DFT results

ZrFeRhGa in F-43m by DFT-r2SCAN (remark: doubtful: the gap is so narrow that the bands may be crossed or inverted) → calculated bandgap 0.03 eV
TiWSi4 in F222 by PET-OMat-S (machine-learned potential) (remark: without LO-TO splitting) → highest phonon wavenumber at q = 0 (without LO–TO splitting) 444 cm-1
GeF₄ in I4̄3m, under 1 GPa pressure by rVV10 → volume 14.5 Å3/atom; vs experiment: GeF4 (I-43m) at ambient pressure: volume 16.50 Å³/atom (diffraction)
Pb7HgTe8 in Pmmm by DFT-HSE06 → calculated bandgap 0.45 eV
BaRh2GeAs in I4mm, +3% biaxial strain in the (001) plane by DFT-PBEsol → lowest zone-center optical phonon frequency (negative if imaginary) 81.95 cm-1
Ti₂Pd₂Cu₂InAl in P4̄m2 by optB88-vdW → DOS within ~0.2 eV of E_F 0.532 states/eV per atom
BaMg₂Ag₄ in I4/mmm by vdW-DF2 (remark: doubtful) → DOS within ~0.2 eV of E_F 0.364 states/eV per atom
NbAu₂ in P6/mmm, under 4 GPa pressure by DFT-HSE06 → lowest zone-center optical phonon frequency (negative if imaginary) 55.90 cm-1
MgZn in Cmcm by DFT-HSE06 → DOS within ~0.2 eV of E_F 0.291 states/eV per atom, avg. Fermi velocity v_F 10.38 10⁵ m/s
MoAgCu₂ in Pmm2 by DFT-r2SCAN → volume 14.1 Å3/atom
NiAs-type NbS, +1% [11̄00] uniaxial strain by DFT-HSE06 → lowest zone-center optical phonon frequency (negative if imaginary) 149.7 cm-1
Ba₄AsBiO in I4mm by PET-OMAD-S (machine-learned potential) → G_VRH 15.40 GPa, modulus of elasticity (Hill average) 39.88 GPa, second-order elastic constant C11 47.25 GPa, second-order elastic constant C12 28.95 GPa, second-order elastic constant C13 19.77 GPa, second-order elastic constant C33 60.07 GPa